Formula; Symmetry; System; experimental value; Functional; Remark; Result
Pb5SnS3Te3; P3m1; +1.2% uniaxial strain along [0001]; -; HSE06 hybrid DFT; -; volume 30 Å³ per atom
Sr₃LaRuZnO₈; #38; -; -; DFT (PBEsol); -; volume 14 Å³ per atom
ordered NbCo₂Al₀.₅Ga₀.₅; #123; P4/mmm site ordering, fraction of unlike pairs = 100%; -; r2SCAN meta-GGA; -; "cell length a 4.192 angstrom; lattice constant c 5.920 angstrom; density 8.273 g/cm3; average distance from each atom to its closest neighbor 2.563 angstrom"
YScSe; #129; +1.6% biaxial strain parallel to (001), zero out-of-plane strain; -; DFT (PBEsol); -; "average DOS within approximately ±0.2 eV of the Fermi level 0.844 states/eV per atom; elastic strain energy 6.156 meV atom⁻¹; average in-plane normal stress (+ tensile, − compressive) 2.919 GPa"
D019 MoIr₃; -; +3% [11̄00] uniaxial strain; -; HSE03; -; average DOS within approximately ±0.2 eV of the Fermi level 0.547 states/eV per atom
Ta₃Mo₄; #139; -; -; r2SCAN meta-GGA; -; formation energy -0.2 eV per atom
Hf2Ti3Fe; R-3m; -; -; r2SCAN meta-GGA; -; average DOS within approximately ±0.2 eV of the Fermi level 0.990 states/eV per atom
AgZnNbO₄; #82; -; -; DFT (PBEsol); -; average electron effective mass 0.61 m0
Cd5Se4Te; R3m; +1% biaxial strain in the (11-20) plane; -; vdW-DF3-opt1; -; volume 30 Å³ per atom
Nb₁₀Pb₇; #162; (0001)-plane biaxial strain: -1.6%; -; PET-MAD-S 1.6 (machine-learned potential); -; volume 21 Å³ per atom
Sn3Ge5S8; Cm; -; -; r2SCAN meta-GGA; doubtful: it includes the strain energy of another functional's geometry; formation energy -0.2 eV per atom
SrGaAlS₄; #125; -; -; DFT (PBEsol); -; average electron effective mass 0.37 m0
Nb2V2C3; C2/m; -; -; DFT (PBEsol); -; calculated electronic band gap 0.0 eV
NaCaTlSn; #216; -; -; HISS; -; calculated E_g^dir 0.544 eV
B2 CuTi; Pm-3m; -; CuTi (P4/mmm): volume = 14.08 Å³/atom (diffraction); r2SCAN meta-GGA; -; volume 14 Å³ per atom
Ge₂PbS₃; #164; -; -; LAK; -; average electron effective mass 0.18 m0
Zr₂AlC MAX phase; -; -; -; HSE06 hybrid DFT; -; "elastic stiffness coefficient c33 248.0 GPa; elastic stiffness coefficient c44 101.4 GPa; Voigt-Reuss-Hill Poisson ratio ν_VRH 0.192; speed of sound (longitudinal, polycrystalline) 7.173 km s⁻¹; transverse elastic wave velocity in the polycrystal 4.429 km s⁻¹; Debye temperature (elastic) 563.1 K"
Pt6GaGe; I-42m; +1.6% biaxial strain in the (001) plane; -; r²SCAN+SOC; -; average DOS within approximately ±0.2 eV of the Fermi level 0.518 states/eV per atom
Gd₂CN₂O₂; #164; in the unit cell of Ho₂CN₂O₂; -; HSE06 hybrid DFT; -; calculated electronic band gap 5.0 eV
IrCo6Pt; P-6m2; -; -; DFT (PBEsol); -; net magnetic moment μ 1.3 Bohr magnetons per atom
NaCu2VSe4; P-42m; -; -; HSE06 hybrid DFT; -; calculated E_g^dir 1.875 eV
CdAlNO; #26; in the unit cell of ZnAlNO; -; LAK; -; average electron effective mass 0.29 m0
B11 TiAu; -; +3% biaxial strain parallel to (110), zero out-of-plane strain; -; r2SCAN meta-GGA; -; "reflectivity R(λ = 589 nm) 57.91 %; index of refraction at 589 nm 3.018; extinction coefficient κ (λ = 589 nm) 3.541; index of refraction at 193 nm 1.421; extinction coefficient κ (λ = 193 nm) 2.488"
Y₂Ni₃SnGe₄; #115; in the unit cell of Y₂Ni₃AlGe₄; -; r²SCAN+rVV10; -; average DOS within approximately ±0.2 eV of the Fermi level 0.294 states/eV per atom